Crystal, Symmetry, Case, Theory, Result, observed
MgSnP2, I-42d, "temperature: 300, grain: 20, mass of: P, mass: 74.9", "Boltzmann equation in r2SCAN+rVV10, with P's mass set to 74.9", "directionally averaged κL at 300 K from the r2SCAN phonon BTE with one element's mass altered 17.22 W m-1 K-1; r2SCAN Boltzmann-transport lattice thermal conductivity κl along the best-conducting direction at 300 K after mass substitution on one element 18.20 W m-1 K-1; lattice thermal conductivity along the least conductive direction at 300 K (BTE, r2SCAN, one element's atomic mass modified) 16.73 W m-1 K-1; r2SCAN-BTE phonon thermal conductivity anisotropy factor (highest/lowest direction) at 300 K after changing the atomic mass of one element 1.09; isotopically pure average lattice thermal conductivity at 300 K (r2SCAN, BTE, one element's mass changed) 17.61 W m-1 K-1; r²SCAN BTE mode-averaged phonon linewidth normalized by frequency at 300 K with mass substitution on one element 0.58 %", -
RbNb2PSe10, Pc, -, HSEsol, V/N 27 Å^3/atom, "volume = 26.83 Å³/atom (293 K, diffraction)"
MgBeTe2, I-42d, -, PBE0, computed electronic band gap 3.5 eV, -
NaZr2AsTe2, R-3m, -, DFT (r2SCAN), bulk elastic modulus 57 GPa, -
HoAu3Al7, R-3c, -, r2SCAN+rVV10, D_calc 8.10 g/cm^3; decomposition energy (negative if stable) -12 meV/atom; electronic DOS g(EF) 0.18 per eV per atom, -
Nb2Mn3Co, P6_3/mmc, -, DFT (r2SCAN), net magnetic moment μ 0.0 μB/atom, -
Ca2UO5, P2_1/c, -, TASK, computed electronic band gap 2.6 eV, -
Ruddlesden–Popper Sr3V2O7, -, -, DFT (r2SCAN), E_form -3.0 eV/atom, -
CaTm2Te4, P2/m, -, DFT (r2SCAN), maximum directional lattice thermal conductivity at 300 K from the Boltzmann transport equation with r2SCAN 3.66 W m-1 K-1, -
AgMg2GaSe4, I-42m, -, G0W0 with spin-orbit coupling, computed electronic band gap 2.9 eV, -
delafossite CuInO2, R-3m, -, DD-r2SCANH with spin-orbit coupling, computed electronic band gap 2.2 eV, -
Ca4RhAu, C2/c, -, DFT (r2SCAN), imaginary part of the interband dielectric function averaged over 800–2500 nm 32.6; spectrally averaged (700–1350 nm) volume-normalised absorption of a small nanosphere in water 6.5 μm² per μm³; spectrally averaged (400–700 nm) volume-normalised absorption of a small nanosphere in water 35.5 μm² per μm³, -